DFT results

Q: What does LDA give for CoSc3N (Pm-3m)?
A: The cell volume per atom is 15.2 Å3/atom.

Q: What does r²SCAN-L give for TaWNb2C4 (Pmm2, orthorhombic)?
A: The cell volume per atom is 11.3 Å3/atom.

Task: estimate the MS0 result for GaAlNP (Pmc21, orthorhombic).
Answer: cell volume per atom 15.2 Å3/atom

Task: estimate the r²SCAN+D3(BJ) result for Te2Se (R3m, rhombohedral) (-2% (0001) biaxial strain).
Answer: cell volume per atom 30.1 Å3/atom

Q: What does PBEsol give for orthorhombic yttrium indium oxide (+3% (001) biaxial strain)?
A: The cell volume per atom is 13.2 Å3/atom.
As measured, unstrained YInO3 (P63cm) has a volume of 13.86 Å³/atom (diffraction).

Q: What does HSE06 give for Na2CaHfTe4 (P2/m, monoclinic) (P = 2 GPa)?
A: The cell volume per atom is 28.9 Å3/atom.

Task: estimate the MACE-MPA-0+D3(BJ) (machine-learned potential) result for ScAs3Se4Te2 (Cm, monoclinic).
Answer: cell volume per atom 25.6 Å3/atom

Task: estimate the HSE12s result for moganite (SiO2) (C2/c) (+3% biaxial strain in the (100) plane) (remark: doubtful).
Answer: cell volume per atom 14.0 Å3/atom
Experiment gives unstrained SiO2 (C2/c) a volume of 12.67 Å³/atom (298 K, diffraction).

Task: estimate the PET-OMat-S (machine-learned potential) result for Cs4BaSr3Bi4 (I-42m, tetragonal) (+0.8% (001) biaxial strain).
Answer: cell volume per atom 53.5 Å3/atom

Task: estimate the HSE12 result for La2NiAs2 (I4/mmm).
Answer: cell volume per atom 26.9 Å3/atom

Task: estimate the PBEsol result for Nb5Ge (Cmmm, orthorhombic).
Answer: cell volume per atom 17.0 Å3/atom

Task: estimate the PBEsol result for TaNb3V6Al2 (R3m, rhombohedral).
Answer: cell volume per atom 14.8 Å3/atom

Task: estimate the r²SCAN+rVV10+SOC result for MgIn2GeN4 (I-42m, tetragonal).
Answer: cell volume per atom 13.5 Å3/atom

Q: What does PBEsol give for SnGeSi2O8 (C2/m, monoclinic)?
A: The cell volume per atom is 9.2 Å3/atom.

Task: estimate the r²SCAN result for W4Mo (P-1).
Answer: cell volume per atom 15.9 Å3/atom

Task: estimate the rVV10 result for ZrTaSe4 (C2/m, monoclinic).
Answer: cell volume per atom 24.3 Å3/atom

Q: What does r²SCAN+SOC give for In4NAs3 (P3m1)?
A: The cell volume per atom is 25.0 Å3/atom.

Task: estimate the PBEsol result for Nb4GaSiN2 (P-6m2, hexagonal).
Answer: cell volume per atom 13.7 Å3/atom

Q: What does WC give for AlB2-type TiB2 (P6/mmm)?
A: The cell volume per atom is 8.5 Å3/atom.
When it is measured, the volume is 8.55 Å³/atom (diffraction).

Q: What does r²SCAN give for LiAuPbTe2 (P2/c, monoclinic)?
A: The cell volume per atom is 30.0 Å3/atom.

Q: What does HSE06 give for B1 scandium mononitride?
A: The cell volume per atom is 11.3 Å3/atom.
Experiment gives it a volume of 10.94 Å³/atom (diffraction).

Task: estimate the MEAM (force field) result for 27R-silicon carbide (R3m, rhombohedral) (-3% [1-100] uniaxial strain).
Answer: cell volume per atom 10.2 Å3/atom
Experiment gives unstrained SiC (27-layer polytype, R3m) a volume of 10.34 Å³/atom (diffraction).

Q: What does LDA give for Sr3CuAg2As3 (R32, rhombohedral) (P = 6 GPa)?
A: The cell volume per atom is 21.1 Å3/atom.

Task: estimate the SCAN+rVV10 result for Ta3Ru2In3 (P-62m).
Answer: cell volume per atom 17.8 Å3/atom